When C24H12 [P21/c] (at 4 GPa) is calculated with M06-2X, the computed Eg is 4.8 eV. Experiment gives C24H12 (P21/c) an optical gap of 2.8 eV (film, 100 nm, electron energy-loss spectroscopy). When BaN3Ru [Pmc2_1] is calculated with hybrid DFT (HSE06), the computed Eg is 0.0 eV.